Computed values

When LaAgO2 (R-3m) is calculated with PBE+D3, the volume per atom is 19.7 Å3/atom.

When monoclinic NaOH (P21/m) (-1.5% uniaxial deformation along [010]) is calculated with HSE06, the calculated E_g^dir is 4.780 eV.

When Os2FeSn (Fm-3m) is calculated with WC, the net spin moment is 0.95 μB/atom.

When CdBiO2Cl (P21/m) (uniaxial [001] strain of +1%, laterally clamped) is calculated with MACE-MPA-0+D3(BJ) (machine-learned potential), the strain energy E_s is 0.615 meV atom⁻¹ and the uniaxial tensile stress (negative in compression) is 1.017 GPa.

We ran LDA on NaCl-type SnS and found that its compression modulus is 67 GPa. As measured, SnS (Pnma) has a bulk modulus of 36.6 GPa (synchrotron powder XRD under pressure).

When LaFeSi (I41md) is calculated with PW91, the net spin moment is 0.54 μB/atom.

We ran PW91 on Ga3ScO6 (R3) (remark: doubtful: it includes the strain energy of another functional's geometry) and found that its enthalpy of formation is -2.26 eV/atom.

We ran PET-OMat-S (machine-learned potential) on In3AlSb2Bi2 (Cm) and found that its Voigt–Reuss–Hill shear modulus is 17.20 GPa and its polycrystalline Young's modulus (Hill) is 44.28 GPa.

When tetrataenite (NiFe) (uniaxial [100] strain of +1.5%, laterally clamped) is calculated with TPSS, the net spin moment is 1.61 μB/atom. As measured, unstrained NiFe (alloy, Fm-3m) has a saturation moment per atom of 1.64 μB (magnetic induction).

We ran r²SCAN on Mo5Ge3 (I4/mcm) ((001) biaxial strain, ε = +0.8%) and found that its volume per atom is 15.2 Å3/atom.

We ran GGA-PBE on Rb2Se5 (P212121) and found that its calculated energy band gap is 1.05 eV.

When LiAgIn2S4 (I-4) is calculated with PET-OMat-S (machine-learned potential), the enthalpy of formation is -0.70 eV/atom.

We ran GGA-PBE on MgSb2O6 (P-421m) and found that its lowest optical phonon frequency at Γ (imaginary shown as negative) is 103.7 cm⁻¹.

We ran GGA-PBEsol on MgSb2O5 (Cmcm) and found that its enthalpy of formation is -1.67 eV/atom.

We ran GFN1-xTB (tight binding) on an atomically thin sheet of WMoS4 (-1.5% uniaxial strain along the shortest lattice vector) and found that its strain energy E_s is 2.128 meV atom⁻¹ and its uniaxial membrane stress (negative in compression) is -1.544 N/m.

When zinc blende SnGe (external pressure of 2 GPa) is calculated with LDA, the density of states N(E) averaged over approximately E_F ± 0.2 eV is 0.041 states/eV per atom.

When VSn2S3Se3 (P3m1) ((0001) biaxial strain, ε = -3%) is calculated with PBE+D3(BJ), the volume per atom is 21.2 Å3/atom.

When CaBaTi2O6 (P4mm) is calculated with GGA-PBEsol, the lowest optical phonon frequency at Γ (imaginary shown as negative) is -93.45 cm⁻¹ and the relative permittivity ε_r (electronic contribution, averaged over directions) is 6.200.

When Cd3ZnS4 (Pm) (+1% biaxial strain parallel to (001), zero out-of-plane strain) is calculated with GGA-PBE, the orientationally averaged effective hole mass (harmonic average) is 0.337 m0.

We ran MACE-MPA-0+D3(BJ) (machine-learned potential) on HfSSe (P3m1) ((0001) biaxial strain, ε = -3.6%) and found that its lowest optical phonon frequency at Γ (imaginary shown as negative) is 136.4 cm⁻¹.

When Pt4AgCuIn2 (P4/mmm) (-4.5% uniaxial deformation along [110]) is calculated with LDA, the lattice constant a is 3.945 Å, the c-axis length is 7.814 Å, the mass density is 16.15 g/cm^3, the mean nearest-neighbour distance is 2.722 Å, the shortest Pt–X distance (X in the first shell) is 2.722 Å and the maximum distance from Pt to its first-shell neighbors is 2.856 Å.

When YGa2AlN4 (P2/m) is calculated with GW (G0W0@PBEsol), the calculated E_g^dir is 2.258 eV.

We ran SCAN on ZrCuSiAs-type LaMnAsO (external pressure of 4 GPa) and found that its orientationally averaged effective hole mass (harmonic average) is 0.394 m0 and its maximum local spin moment is 3.901 μ_B. Experimentally, LaMnAsO (ZrCuSiAs type, P4/nmm) at ambient pressure has an ordered moment of 3.34 μB (for Mn, neutron scattering).

When rock salt CaS (Fm-3m) is calculated with HSE06, the calculated E_g^dir is 4.351 eV. In experiments on CaS (Fm-3m), the smallest direct gap is 5.34 eV.

When CdZn3S3Se (R3m) (-1% uniaxial deformation along [0001]) is calculated with GGA-PBEsol, the lowest optical phonon frequency at Γ (imaginary shown as negative) is 59.89 cm⁻¹, the relative permittivity ε_r (electronic contribution, averaged over directions) is 6.504 and the static refractive index n(0) averaged over directions is 2.550.

When rock salt CsCl is calculated with PBE+D3(BJ) (remark: without LO-TO splitting), the ω_max(Γ) is 99 cm⁻¹. As measured, CsCl (Pm-3m) has a highest zone-centre phonon of 101 cm⁻¹ (film, far-infrared transmission).

We ran SevenNet-l3i5 (machine-learned potential) on Au8S (F-43m) and found that its volume per atom is 20.3 Å3/atom.

We ran r²SCAN on CaSnGe2 (P4/mmm) and found that its enthalpy of formation is -0.21 eV/atom.

When In4GaSb3N2 (Imm2) is calculated with SCAN (remark: doubtful: it includes the strain energy of another functional's geometry), the enthalpy of formation is 0.03 eV/atom.

When Pd3Cd3Bi2 (Pm) is calculated with GGA-PBE, the volume per atom is 21.9 Å3/atom.

We ran MACE-MPA-0+D3(BJ) (machine-learned potential) on HfZr3O8 (C2/c) and found that its volume per atom is 11.4 Å3/atom.

When Ba2NbSnO6 (P4/mmm) (external pressure of 15 GPa) is calculated with GGA-PBEsol, the density of states N(E) averaged over approximately E_F ± 0.2 eV is 0.314 states/eV per atom.